In the lab, SnO2 (P42/mnm) shows a volume of 11.91 Å³/atom (diffraction). At the PBEsol level, rutile SnO2 (P42/mnm) shows a volume of 12.2 Å³/atom.

According to PBEsol, Pt2Ag (P-3m1) has a volume of 15.4 Å³/atom.

At the HSE06 level, NbAu (Cmme) shows a volume of 17.5 Å³/atom.

At the r2SCAN level, ZrSi2Ge3 (P3m1) shows a volume of 23.7 Å³/atom.

According to HSE06, Cu2P (Fm-3m) has a volume of 13.8 Å³/atom.

At the TM level, ZnY3N (Pm-3m) shows a volume of 21.4 Å³/atom.

According to r2SCAN+rVV10, AlB3N4 (Pm) has a volume of 7.5 Å³/atom.

According to PBEsol, CoAlSi (P2_1/m) (at 9 GPa) has a volume of 12.7 Å³/atom.